Calculated properties

When a neutral N vacancy (next to 2 Ga and 2 Zn) in ZnGa2SnN4 (space group Pmm2) (32-atom cell, from the pure elements) is calculated with HSE (remark: doubtful: it includes the strain energy of another functional's geometry), the energy of formation is 2.64 eV. We ran HSE on a film, in (110) orientation, of TaPt5 (around 14 Å thick, {311} surface in the parent cubic setting, substitutional Rh on the outermost Pt sites) and found that its calculated VBM–CBM gap is 0.00 eV. We ran r²SCAN on Ta substituting for Nb (Ta(Nb)) in Nb2O3 (space group C2/c) (12.5% Ta doping) and found that its density of states N(E) averaged over approximately EF ± 0.4 eV is 0.240 states/eV per atom. We ran r²SCAN+SOC on TaPd2Cu (space group I4/mmm) and found that its calculated VBM–CBM gap is 0.00 eV. When Na substituting for Zr in ZrTe (space group P-6m2) (1 in 18) is calculated with r²SCAN, the substitution energy E_sub is 1.21 eV. We ran MACE-MPA-0 (machine-learned potential) on Pt substituting for Ti (Pt(Ti)) in L12 TiPd3 (site fraction 1/8) and found that its substitution energy E_sub is 1.86 eV. When hexagonal perovskite NaBa3Ru2O9 is calculated with r²SCAN (remark: not the ground state), the length of lattice vector a is 5.864 Å and the unit cell dimension c is 14.51 Å. As measured, it has a = 5.873, c = 14.468 Å (293 K, diffraction). We ran rev-vdW-DF2 on a film, in (110) orientation, of Y2CuGa (~7 Å thick) and found that its density of states N(E) averaged over approximately EF ± 0.2 eV is 0.740 states/eV per atom. We ran GGA-PBEsol on S substituting for P (S(P)) in WPO5 (space group C2/c) (site fraction 1/4) and found that its density of states N(E) averaged over approximately EF ± 0.4 eV is 0.420 states/eV per atom. We ran PET-OMAD-S (machine-learned potential) on Ag3Al2GaS6 (space group P31m) and found that its ΔHf is -0.62 eV per atom. We ran optB88-vdW on an isolated sheet of Sn2HfSiO6 (space group R3) (layer number N = 1) and found that its calculated minimum direct band gap is 3.996 eV. When VCrGe2O8 (space group Imm2) is calculated with HSE (remark: doubtful), the calculated VBM–CBM gap is 1.66 eV.